Calculated properties

With PET-OMAD-S (machine-learned potential), we obtain for B3 beryllium selenide (at a pressure of 4 GPa) (remark: without LO-TO splitting) a highest optical phonon frequency at Γ of 543 cm⁻¹. In experiments on BeSe (F-43m), the highest zone-centre phonon is 501 cm⁻¹ (film, Raman scattering).

Calculations on orthorhombic platinum monogermanide with DFT-PBEsol (remark: without LO-TO splitting) yield a highest optical phonon frequency at Γ of 251 cm⁻¹.

With SevenNet-0 (machine-learned potential), we obtain for trigonal AuCuSn₂ (space group P3̄m1, trigonal) (remark: without LO-TO splitting) a highest optical phonon frequency at Γ of 168 cm⁻¹.

Calculations on tetragonal HfTi₂C₃ (space group I4/mmm, tetragonal) with DFT-PBEsol (remark: without LO-TO splitting) yield a highest optical phonon frequency at Γ of 676 cm⁻¹.